First-principles data

With revPBE+D3, we obtain for monoclinic HfO2 (space group P21/c) a volume of 11.6 Å³/atom. In the lab, HfO2 (P21/c) shows a volume of 11.53 Å³/atom (diffraction).
Calculations on orthorhombic SiSe2 (space group Ibam) (on the r2SCAN+rVV10 structure) with r²SCANh yield a calculated band gap of 2.64 eV. Experiment gives SiSe2 (phase not stated) a band gap of 2.4 eV.
With optB88-vdW, we obtain for Ti2Ga (space group P63/mmc) a lattice constant a of 4.518 Å and a lattice constant c of 5.429 Å. Experiment gives Ti2Ga (P63/mmc) a = 4.51, c = 5.5 Å (B8_2).
Calculations on CsTa3O6(SeO3)2 (space group P-3m1) (on the r2SCAN structure) with HISS yield a calculated band gap of 4.96 eV.
With r²SCAN+rVV10, we obtain for manganese phosphorus triselenide (space group R-3, #148) a spin moment of Mn of 4.38 μB. In the lab, MnPSe3 (R-3) shows an ordered moment of 4.666 μB (layered rhombohedral, powder, for Mn, 15 K, neutron magnetic PDF).
With optB86b-vdW, we obtain for zinc-blende aluminum nitride a lattice constant a of 4.390 Å. Experimentally, it has a = 4.38 Å (zincblende, metastable polytype).
Calculations on cooperite (platinum(II) sulfide) (based on the r2SCAN crystal structure) with diffusion Monte Carlo yield a cohesive energy of 4.65 eV per atom. Measurements on it find a cohesive energy of 921 kJ/mol (heats of formation).
With vdW-DF-cx, we obtain for wolframite indium tantalate a formation energy of -2.45 eV/atom.
Calculations on wurtzite ZnS (space group P63mc) with GGA-PBE yield a lattice constant a of 3.845 Å and a lattice constant c of 6.304 Å. As measured, it has a = 3.84, c = 6.28 Å (wurtzite).
Calculations on ZnNa2Ge2S6 (space group Cc, #9) with OFR2 yield a volume of 22.6 Å³/atom. When it is measured, the volume is 22.68 Å³/atom (293 K, diffraction).
With GGA-PBE, we obtain for monoclinic boron sulfide (space group P21/c, #14) (remark: it relaxed far from the starting structure) a formation energy of -0.43 eV/atom. As measured, B2S3 (P21/c) has a formation enthalpy of -60.4 kcal/mol (298.15 K, crystalline).
With r²SCANh, we obtain for antifluorite magnesium stannide (space group Fm-3m, #225) a volume of 25.6 Å³/atom. Measurements on it find a volume of 25.80 Å³/atom (diffraction).